First-principles data

DFT (PBE) predicts that Sr2TiPbO6 (P4/mmm) (remark: without LO-TO splitting) has a highest zone-center phonon frequency of 727 cm-1.

MACE-MPA-0 (machine-learned potential) gives trigonal V2ScYO6 (P-3m1, no. 164) (remark: without LO-TO splitting) a highest zone-center phonon frequency of 582 cm-1.

PET-OMAD-S (machine-learned potential) predicts that orthorhombic InBi2N3 (Immm, no. 71) (remark: without LO-TO splitting) has a highest zone-center phonon frequency of 382 cm-1.

MACE-MPA-0 (machine-learned potential) gives InNa3S2 (Pmmm) (remark: without LO-TO splitting) a highest zone-center phonon frequency of 307 cm-1.

DFT (PBE) predicts that tetragonal HgMgS2 (P4/mmm, no. 123) (remark: without LO-TO splitting) has a highest zone-center phonon frequency of 253 cm-1.

DFT (PBEsol) gives rhombohedral ZrSiC2 (R3m, no. 160) (remark: without LO-TO splitting) a highest zone-center phonon frequency of 765 cm-1.

PET-OMAD-S (machine-learned potential) gives Mg2AgZn (Fm-3m) (at 8 GPa) (remark: without LO-TO splitting) a highest zone-center phonon frequency of 291 cm-1.

PET-OMat-S (machine-learned potential) predicts that trigonal HgZn5S6 (P3m1, no. 156) (remark: without LO-TO splitting) has a highest zone-center phonon frequency of 333 cm-1.

DFT (PBE) predicts that zinc blende mercuric selenide (F-43m, no. 216) (remark: without LO-TO splitting) has a highest zone-center phonon frequency of 111 cm-1. Experiment gives it a highest zone-centre phonon of 133 cm⁻¹ (90 K, Raman scattering).

DFT (LDA) gives cubic Sc3BSn (Pm-3m, no. 221) ([111] axis strained uniaxially by -1%) (remark: without LO-TO splitting) a highest zone-center phonon frequency of 487 cm-1.

SevenNet-0 (machine-learned potential) gives rhombohedral KIF2 (R-3m, no. 166) (remark: without LO-TO splitting) a highest zone-center phonon frequency of 364 cm-1.

SevenNet-0+D3(BJ) (machine-learned potential) predicts that half-Heusler titanium nickel tin (under biaxial strain of +2.25% in the (001) plane) (remark: without LO-TO splitting) has a highest zone-center phonon frequency of 223 cm-1. Measurements on unstrained TiNiSn (F-43m) find a highest zone-centre phonon of 255 cm⁻¹ (Raman spectroscopy).